First-principles data

At the DFT (PBEsol) level, Rb$_{3}$NaAuICl$_{2}$ (Pm) (remark: without LO-TO splitting) shows a maximum zone-center phonon frequency (no LO-TO splitting) of 148 1/cm.

At the DFT (PBEsol) level, Fe$_{2}$Al$_{3}$ (P$\bar{3}$m1) (in the Fe$_{2}$Ga$_{3}$ lattice) (remark: without LO-TO splitting) shows a maximum zone-center phonon frequency (no LO-TO splitting) of 402 1/cm.

At the r2SCAN meta-GGA level, Hf$_{3}$Ni$_{6}$Zn$_{2}$Ga (Immm) (remark: without LO-TO splitting) shows a maximum zone-center phonon frequency (no LO-TO splitting) of 211 1/cm.

According to PET-OMat-S (machine-learned potential), Mn5Mo (C2/m) (remark: without LO-TO splitting) has a maximum zone-center phonon frequency (no LO-TO splitting) of 281 1/cm.

At the DFT (PBEsol) level, B3 MgTe (+1.6% [001] uniaxial strain) (remark: without LO-TO splitting) shows a maximum zone-center phonon frequency (no LO-TO splitting) of 241 1/cm. In the lab, unstrained MgTe (phase not stated) shows a zone-centre TO phonon of 235 cm⁻¹ (300 K, Raman spectroscopy).

At the r2SCAN+rVV10 level, HfWMo2Se8 (C2) (remark: without LO-TO splitting) shows a maximum zone-center phonon frequency (no LO-TO splitting) of 297 1/cm.

At the DFT (PBEsol) level, In$_{2}$GaAsSb$_{2}$ (P$\bar{4}$m2) (under an applied pressure of 4 GPa) (remark: without LO-TO splitting) shows a maximum zone-center phonon frequency (no LO-TO splitting) of 232 1/cm.

According to DFT (PBEsol), NbPd2Al (P4/mmm) (at 4 GPa) (remark: without LO-TO splitting) has a maximum zone-center phonon frequency (no LO-TO splitting) of 328 1/cm.

At the HSE06 hybrid DFT level, RePd$_{2}$ (Cmcm) (in the ReNi$_{2}$ lattice) (remark: without LO-TO splitting) shows a maximum zone-center phonon frequency (no LO-TO splitting) of 368 1/cm.

At the MACE-MPA-0 (machine-learned potential) level, InSb-IV (Cmcm) (remark: doubtful: it relaxed to a cell whose proportions differ from the given one's by over 8%; without LO-TO splitting) shows a maximum zone-center phonon frequency (no LO-TO splitting) of 132 1/cm. When InSb (zinc blende, F-43m) is measured, the highest zone-centre phonon is 180 cm⁻¹ (Raman spectroscopy).

According to DFT (PBEsol), Li2MgCdN2 (R3m) (on the lattice of Li2MgZnN2) (remark: without LO-TO splitting) has a maximum zone-center phonon frequency (no LO-TO splitting) of 626 1/cm.

At the rVV10 level, H (I4/mmm) (at 1 GPa) (remark: without LO-TO splitting) shows a maximum zone-center phonon frequency (no LO-TO splitting) of 4390 1/cm. Experimentally, H2 (P63/mmc) at ambient pressure has a highest zone-centre phonon of 4150 cm⁻¹ (coherent Raman spectroscopy of the Q1(0) vibron).